DFT results

Within B3LYP, GaAl$_2$N$_3$ (space group I-4m2, tetragonal) (+0.8% uniaxial strain along [100]) is found to have a computed band gap of 5.04 eV. In experiments on GaAl2N3 (alloy, P63mc), the band gap is 4.87 eV (film, optical transmittance and reflectance).

Within HSE06, BeCu2SiSe4 (space group I-42m) is found to have a lattice constant a of 5.303 Å, a lattice constant c of 11.32 Å, a density of 5.008 g/cm³, a mean distance to the nearest neighbour of 2.314 Å and a mean distance from Cu to its 4 nearest neighbours of 2.409 Å.

Within HSE06, L12 Ni$_3$Ge (space group Pm-3m, cubic) (+0.8% uniaxial strain along [111]) is found to have a density of states within about 0.2 eV of the Fermi level of 0.355 states/eV per atom, a mean Fermi velocity of 1.867 10⁵ m/s, an energy relative to the unstrained cell of 0.632 meV/atom and a uniaxial stress, positive in tension of 2.276 GPa.

KLi2As (space group R3m) was studied in PBEsol (remark: without LO-TO splitting), where its highest zone-center phonon frequency equals 440 cm-1.

NiAs-type NbS (-2% uniaxial strain along [1-100]) was studied in PBEsol, where its density of states within about 0.2 eV of the Fermi level equals 0.640 states/eV per atom, its mean Fermi velocity equals 5.298 10⁵ m/s, its energy relative to the unstrained cell equals 3.256 meV/atom and its uniaxial stress, positive in tension equals -3.667 GPa.

Within PET-OMAD-S (machine-learned potential), Sc$_3$GaN$_4$ (space group Cmmm, orthorhombic) (-1% biaxial strain in the (010) plane) (remark: without LO-TO splitting) is found to have a highest zone-center phonon frequency of 686 cm-1.

Within PET-OMAD-S (machine-learned potential), TaNb$_2$AsBi$_2$ (space group Imm2, orthorhombic) is found to have a volume of 20.7 Å³/atom.

SnGe$_5$C$_2$ (space group R3m, rhombohedral) (+0.75% biaxial strain in the (0001) plane) was studied in r²SCAN, where its density of states within about 0.2 eV of the Fermi level equals 0.059 states/eV per atom, its energy relative to the unstrained cell equals 1.172 meV/atom and its mean in-plane stress, positive in tension equals 1.319 GPa.

Within PBEsol, Ti6Cu2RuZn3 (space group Cmmm) is found to have a longitudinal speed of sound in a polycrystal of 5.461 km/s, a transverse speed of sound in a polycrystal of 2.528 km/s and an elastic Debye temperature of 347.8 K.

HfPtPdCu (space group I-4m2) (+1.6% biaxial strain in the (001) plane) was studied in AM05, where its volume equals 15.2 Å³/atom.

Within rVV10, Y4Ge2Br3Cl (space group Cm) is found to have a formation energy of -1.66 eV/atom.

Within HISS, Ta$_2$MoN$_3$ (space group R32, rhombohedral) (+1% uniaxial strain along [0001]) is found to have a volume of 10.4 Å³/atom.

Within PBEsol, LaZrCo2Ga2 (space group P-3m1) is found to have a formation energy of -0.50 eV/atom.

Within PBEsol, Ag2CaCl4 (space group C2/m) is found to have a computed band gap of 2.34 eV.

CaPd$_2$Au$_4$ (space group I4/mmm, tetragonal) was studied in r²SCAN, where its phonon-limited resistivity at 300 K equals 12.1 μΩ cm.

Within HSE06, YLaSi2 (space group Amm2) is found to have a computed band gap of 0.00 eV.

Sr$_3$PtO$_4$ (space group I4/mmm, tetragonal) was studied in MACE-MPA-0 (machine-learned potential) (remark: without LO-TO splitting), where its highest zone-center phonon frequency equals 583 cm-1.

Ti2WAl3 (space group P-3m1) was studied in PET-OMAD-S (machine-learned potential), where its volume equals 15.4 Å³/atom.

Ba3SnTe4 (space group Pm-3m) was studied in LDA (remark: doubtful: the cell and its end members may not have kept one structure), where its energy of mixing from SnTe and BaTe in the Fm-3m structure equals 70.08 meV/atom.

WRh$_2$ (space group Cmcm, orthorhombic) was studied in PBEsol, where its elastic Debye temperature equals 444.6 K.

Within HSE06, In2GaP3 (space group I-4m2) (at 2 GPa) is found to have a computed smallest direct gap of 1.822 eV.

Within PET-OMAD-S (machine-learned potential), SnSi3 (space group Pmmn) is found to have a volume of 23.2 Å³/atom.

Within N12, ZrHfZn (space group I4mm) is found to have an elastic Debye temperature of 270.5 K.

NiAu3 (space group P4/mmm) was studied in SCAN+rVV10 (remark: doubtful: it includes the strain energy of another functional's geometry), where its formation energy equals 0.04 eV/atom.